1. L12 VPt3, (111) surface plane, 4.5 Å thin film: LDA (VWN) net magnetization 0.00 μB per atom
2. EuZn2P2 (P-3m1): DFT (PBEsol) net magnetization 1.40 μB per atom; vs measured: saturation moment per atom = 1.36 μB (trigonal CaAl2Si2-type, single crystal, 2 K, SQUID magnetisation isotherm)
3. Co3Ge2S2 (R-3m): DFT (PBE) net magnetization 0.08 μB per atom
4. CoCrSi2 (P21), (001) surface plane, 13.7 Å thin film: DFT (PBE) net magnetization 0.34 μB per atom
5. RuCo2 (P-3m1), (0001) surface, 12.5 Å film: DFT (PBE) net magnetization 1.10 μB per atom
6. Fe3Co2Pt (Cmmm): DFT (r2SCAN) net magnetization 2.07 μB per atom
7. Pt2Rh, thin film exposing the (0001) face, around 14 Å thick, {111} surface in the parent cubic setting, substitutional Ni on the outermost Pt sites: DFT (PBE) (remark: doubtful) net magnetization 0.56 μB per atom
8. WHfTi2O8 (P2): DFT (r2SCAN) net magnetization 0.15 μB per atom
9. hexagonal iron monogermanide (P6/mmm), (10-10) surface plane, 10.0 Å thin film: DFT-LDA net magnetization 0.78 μB per atom
10. CdCrSe2 (R3m), (11-20) surface plane, 8.3 Å thin film: WC net magnetization 1.00 μB per atom
11. MnCoSn2O6 (R3): DFT (PBE) (remark: not the ground state) net magnetization 0.78 μB per atom
12. RuFe (Pm-3m): DFT (PBEsol) net magnetization 1.49 μB per atom